Computed values

With r2SCAN meta-GGA, we obtain for Ba4Cr6MoO16 in Fmm2 a largest spin moment on one atom of 2.730 μB.
With PBE+U, we obtain for Rb6MnFeO5 in Cm a largest spin moment on one atom of 4.420 μB.
Calculations on VMoO5 in P4/n with PBE+U yield a largest spin moment on one atom of 1.040 μB. In the lab, VMoO5 (P4/n) shows an ordered moment of 0.41 μB (for V, 2 K, neutron powder diffraction).
With DFT (PBEsol), we obtain for CaMnSSe in Cm (-0.8% uniaxial strain along [100]) a largest spin moment on one atom of 4.141 μB, an energy relative to the unstrained cell of 0.382 meV/atom and a uniaxial stress, positive in tension of -0.657 GPa.
Calculations on YbMn2Sb2 in P-3m1 (-1% biaxial strain in the (0001) plane) with WC yield a largest spin moment on one atom of 3.554 μB. Experiment gives unstrained YbMn2Sb2 (P-3m1) an ordered moment of 3.6 μB (for Mn, give or take 0.1, by neutron diffraction).
Calculations on La2Y2Ni3O10 in I4/mmm with r2SCAN meta-GGA yield a largest spin moment on one atom of 1.350 μB.
Calculations on Ag4CrSnO6 in P6_322 with r2SCAN meta-GGA yield a largest spin moment on one atom of 2.830 μB.
Calculations on CoNiSi in Pnma with DFT (PBE) yield a largest spin moment on one atom of 0.080 μB.
Calculations on Ni (spins alternating (111) planes) with DFT (PBEsol) yield a largest spin moment on one atom of 0.190 μB and an energy relative to the ferromagnetic start of 51.26 meV per Ni atom. Measurements on Ni (Fm-3m) find an ordered moment of 0.6 μB (for Ni, reduced to saturation at 0 K).
Calculations on NaMn5F12 in Cmmm with r2SCAN meta-GGA yield a largest spin moment on one atom of 4.610 μB.
With DFT (PBE), we obtain for Fe3GaO6 in R3 (+1% biaxial strain in the (0001) plane, other dimensions held) a largest spin moment on one atom of 3.803 μB, an energy relative to the unstrained cell of 2.483 meV/atom and a mean in-plane stress, positive in tension of 4.282 GPa.
Calculations on CrAlO2Cl2 in Pmm2 with DFT (PBE) yield a largest spin moment on one atom of 2.371 μB.
With LDA+U, we obtain for MnPS3 in C2/m (+2.25% uniaxial strain along [010], other dimensions held) (remark: doubtful: the result may have an error that comes from the set-up or the analysis) a largest spin moment on one atom of 4.359 μB. When unstrained MnPS3 (monoclinic layered, antiferromagnetic, C2/m) is measured, the ordered moment is 4.43 μB (for Mn, neutron powder diffraction).
With LDA+U, we obtain for RbFeF3 in Pm-3m (remark: not the ground state) a largest spin moment on one atom of 3.683 μB. Experimentally, it has an ordered moment of 4.6 μB (for Fe).
Calculations on CrI2 in P2_1 (-1% uniaxial strain along [100]) with DFT-LDA yield a largest spin moment on one atom of 3.877 μB. In the lab, unstrained CrI2 (Cmc21) shows an ordered moment of 2.95 μB (for Cr, 8 K, time-of-flight neutron powder diffraction).
With DFT-LDA, we obtain for CuFeV4O12 in P-1 (-1% uniaxial strain along [100]) a largest spin moment on one atom of 3.366 μB, an energy relative to the unstrained cell of 0.060 meV/atom and a uniaxial stress, positive in tension of 0.041 GPa.
Calculations on Bi2AlFeO6 in R3 (+1.5% uniaxial strain along [0001]) with DFT (PBEsol) (remark: not the ground state) yield a largest spin moment on one atom of 3.950 μB, an energy relative to the unstrained cell of 1.073 meV/atom and a uniaxial stress, positive in tension of 2.273 GPa.
With PBE+U, we obtain for SrCoMn2O6 in C2/m a largest spin moment on one atom of 3.660 μB.
Calculations on YNiP in P6_3/mmc with DFT (PBE) yield a largest spin moment on one atom of 0.000 μB.
With DFT (PBE), we obtain for FeZnO2 in C2/m (remark: not the ground state) a largest spin moment on one atom of 3.316 μB.
Calculations on CrMn3P4O16 in Pm with PBE+U yield a largest spin moment on one atom of 3.910 μB.
Calculations on SrFe2OS2 in Pmmn with SCAN yield a largest spin moment on one atom of 3.461 μB. As measured, it has an ordered moment of 3.3 μB (for Fe, 10 K, neutron powder diffraction).
With PBE+U, we obtain for Cr2TeO6 in P42/mnm a largest spin moment on one atom of 2.900 μB. As measured, it has an ordered moment of 2.45 μB (powder, for Cr, 4.2 K, neutron diffraction).
With DFT (PBEsol), we obtain for CrSBr in Pmmn (at 2 GPa) a largest spin moment on one atom of 2.761 μB. Measurements on CrSBr (orthorhombic FeOCl-type, Pmmn) at ambient pressure find an ordered moment of 3.09 μB (for Cr, 1.8 K, neutron powder diffraction).